Calculated properties

Task: estimate the PET-OMAD-S+D3(BJ) (machine-learned potential) result for tetragonal LaOF.
Answer: cell volume per atom 16 A^3/atom
Experimentally, it has a volume of 16.32 Å³/atom (diffraction).

Task: estimate the r²SCAN+D4 result for Ga2BSb3 in P3m1 (at 1.5 GPa).
Answer: near-Fermi-level density of states (DOS, window half-width ≈ 0.2 eV) 0.027 states/eV per atom

Q: What does PET-OMat-S (machine-learned potential) give for Li2MnFeO4 in P2 (+0.75% uniaxial strain along [010])?
A: The cell volume per atom is 9 A^3/atom.

Task: estimate the DFT (LDA) result for alpha-Zr in P63/mmc.
Answer: near-Fermi-level density of states (DOS, window half-width ≈ 0.2 eV) 1.024 states/eV per atom and average band velocity magnitude at EF 3.504 10⁵ m/s

Task: estimate the r²SCAN+rVV10 result for NiAs-type MoN in P63/mmc, #194 (at 5 GPa).
Answer: near-Fermi-level density of states (DOS, window half-width ≈ 0.2 eV) 0.446 states/eV per atom and average band velocity magnitude at EF 7.276 10⁵ m/s

Task: estimate the DFT-PBEsol result for HfRuSi in P-62m.
Answer: near-Fermi-level density of states (DOS, window half-width ≈ 0.2 eV) 0.425 states/eV per atom

Task: estimate the DFT-PBE result for MgZn7O8 in Pm.
Answer: directionally averaged hole effective mass (harmonic mean) 0.552 mₑ

Task: estimate the DFT (r2SCAN) result for ordered Ba0.5Ca0.5TiO3 in P4/mmm, #123 (+1.5% biaxial strain in the (110) plane).
Answer: cell volume per atom 12 A^3/atom

Task: estimate the DFT-PBE result for Cr4TaHf in P63/mmc, #194.
Answer: largest on-site spin moment 0.000 μ_B

Q: What does DFT (r2SCAN) give for TiCu2Li2S4 in I-42m, #121 (remark: doubtful: it includes the strain energy of another functional's geometry)?
A: The formation energy from the elements is -1.1 eV/atom.

Q: What does PBE+rVV10L give for WHfO4 in P4/mmm, #123?
A: The near-Fermi-level density of states (DOS, window half-width ≈ 0.2 eV) is 0.742 states/eV per atom.

Task: estimate the hybrid DFT (HSE06) result for Sn in I4/mmm, #139.
Answer: theoretical energy gap 0.0 eV
As measured, Sn (α) has a band gap of 0.0 eV (300 K, direct).

Q: What does DFT-PBE give for Cu2NI in P-4m2, #115?
A: The cell volume per atom is 20 A^3/atom.

Task: estimate the DFT (LDA) result for PdAuSn8 in C222 (-3% uniaxial strain along [010]).
Answer: cell volume per atom 23 A^3/atom

Q: What does r²SCAN+rVV10 give for TaLiO3 in Cmcm, #63 (remark: doubtful: it includes the strain energy of another functional's geometry)?
A: The formation energy from the elements is -2.8 eV/atom.
Experimentally, TaLiO3 (hexagonal, R3c) has a formation enthalpy of -1419.2 kJ/mol (298 K).

Q: What does DFT-PBE give for a 2D form of Pb4AgO4Cl (+0.5% biaxial strain in its plane)?
A: The mean nearest-neighbour (NN) spacing is 2.307 angstrom, the distance between the outermost atomic planes is 5.902 angstrom, the shortest Cl–neighbor distance in the first coordination shell is 2.475 angstrom and the longest Cl bond length in the first coordination shell is 2.475 angstrom.

Task: estimate the DFT (r2SCAN) result for Zr2HfGeO8 in Amm2, #38 (at 1.5 GPa).
Answer: cell length a 3.575 angstrom, cell length b 6.871 angstrom, c-axis lattice parameter 10.63 angstrom, D_calc 7.145 g/cc, mean nearest-neighbour (NN) spacing 1.956 angstrom and shortest Zr–neighbor distance in the first coordination shell 1.922 angstrom

Q: What does DFT-PBEsol give for spinel NbZnLiO4 (+1% biaxial strain in the (100) plane)?
A: The c-axis lattice parameter is 8.431 angstrom, the D_calc is 4.901 g/cc, the mean nearest-neighbour (NN) spacing is 1.935 angstrom, the shortest Zn–neighbor distance in the first coordination shell is 1.959 angstrom, the longest Zn bond length in the first coordination shell is 1.980 angstrom and the lattice strain Δd/d0 of the (100) planes is -0.779 %.
Experiment gives unstrained NbZnLiO4 (tetragonally distorted spinel, P4122) c = 8.427 Å.

Q: What does DFT-PBE give for Pb2ZnS2Se in P3m1?
A: The cell volume per atom is 25 A^3/atom.

Q: What does DFT (LDA) give for CuEuO2 in R-3m, #166?
A: The net magnetization is 1.5 μB per atom.

Q: What does DFT-PBE give for HfPbO2S in P4/mmm, #123?
A: The CBM effective mass is 0.19 mₑ.

Q: What does Stillinger-Weber (force field) give for Cd6SSe5 in P3m1, #156 (+1.12% shear strain between [0001] and [11-20])?
A: The E_strain is 0.322 meV/atom and the shearing stress (τ) is 0.339 GPa.

Task: estimate the DFT-PBEsol result for ordered Si0.25Ge0.75O2 in Immm, #71.
Answer: directionally averaged hole effective mass (harmonic mean) 1.243 mₑ

Q: What does LAK give for SnGeSiS6 in Cc, #9 (-3% biaxial strain in the (001) plane)?
A: The CBM effective mass is 0.64 mₑ.

Task: estimate the PBE+D3(BJ) result for ScCl3 in R-3, #148 (+3% biaxial strain in the (0001) plane).
Answer: cell volume per atom 27 A^3/atom
In experiments on unstrained ScCl3 (R-3), the volume is 26.11 Å³/atom (293 K, diffraction).

Task: estimate the MACE-MPA-0 (machine-learned potential) result for BaCaTiO4 in I4mm (+1.6% biaxial strain in the (100) plane, other dimensions held).
Answer: E_strain 4.627 meV/atom and mean biaxial stress (tension positive) 3.034 GPa

Q: What does DFT-PBE give for rock-salt LiCl (+2.4% biaxial strain in the (110) plane, other dimensions held)?
A: The CBM effective mass is 0.47 mₑ.

Q: What does DFT-PBEsol give for ordered Sn0.25Ge1.75Pb in P3m1, #156?
A: The D_calc is 6.874 g/cc, the mean nearest-neighbour (NN) spacing is 2.615 angstrom, the cell length a is 4.324 angstrom, the c-axis lattice parameter is 21.71 angstrom and the average of the 4 shortest interatomic distances from the Pb site is 2.732 angstrom.

Q: What does MACE-MPA-0 (machine-learned potential) give for TaGaP in P-62m (+1.5% uniaxial strain along [0001])?
A: The E_strain is 1.896 meV/atom and the applied uniaxial stress (σ > 0 for tension) is 2.542 GPa.

Q: What does MACE-MPA-0 (machine-learned potential) give for Ru3Pt in R-3m, #166 (-1.5% uniaxial strain along [1-100])?
A: The cell volume per atom is 14 A^3/atom.

Q: What does DFT (LDA) give for ordered CuCl0.5I0.5 in P4mm, #99 (remark: doubtful)?
A: The ε∞ (isotropic average) is 6.212 and the zero-frequency electronic refractive index (directional average) is 2.492.

Q: What does DFT (r2SCAN) give for a 2D form of NbS2 (on the lattice of NbSe2)?
A: The mean nearest-neighbour (NN) spacing is 2.514 angstrom, the distance between the outermost atomic planes is 3.023 angstrom and the average of the 3 shortest interatomic distances from the S site is 2.514 angstrom.